Calculations on rock-salt NbC (+1% biaxial strain in the (001) plane) with PBEsol yield a volume of 11.2 Å³/atom. Experimentally, unstrained NbC (Fm-3m) has a volume of 11.16 Å³/atom (diffraction).

With PBEsol, we obtain for KNO3 [R3m] (at 8 GPa) a volume of 11.6 Å³/atom. In the lab, KNO3 (R3m) at ambient pressure shows a volume of 15.53 Å³/atom (298 K, diffraction).

With PBEsol, we obtain for NaPF6 [Fm-3m] (+3% biaxial strain in the (001) plane) a volume of 15.9 Å³/atom. Experiment gives unstrained NaPF6 (Fm-3m) a volume of 13.79 Å³/atom (diffraction).

With PBEsol, we obtain for Pd a volume of 14.6 Å³/atom. Measurements on it find a volume of 14.71 Å³/atom (diffraction).

Calculations on PbSnTe2 [P4/mmm] with PET-OMAD-S (machine-learned potential) yield a volume of 32.3 Å³/atom.

With PET-MAD-S 1.6 (machine-learned potential), we obtain for Sn2SrSb2 [P-3m1] a volume of 33.7 Å³/atom.

With rigid-ion Morse (force field), we obtain for MgZnO2 [R3m] (+0.75% uniaxial strain along [11-20]) a volume of 11.9 Å³/atom.

Calculations on rutile OsO2 (-3% biaxial strain in the (110) plane) with PBE yield a volume of 10.5 Å³/atom. In the lab, unstrained OsO2 (P42/mnm) shows a volume of 10.75 Å³/atom (diffraction).